Calculated properties

Q: What does DFT (PBEsol) give for intermetallic Cu3Sn (space group Pm-3m, cubic) (remark: without LO-TO splitting)?
A: The top zone-centre optical mode is 205 cm^-1.

In experiments on unstrained SiC (3-layer polytype, F-43m), the highest zone-centre phonon is 795 cm⁻¹ (Raman).
Task: estimate the GFN1-xTB (tight binding) result for SiC (space group P-6m2, hexagonal) (-1% biaxial strain in the (0001) plane) (remark: doubtful: it relaxed to a cell whose proportions differ from the given one's by over 8%; without LO-TO splitting).
Answer: top zone-centre optical mode 945 cm^-1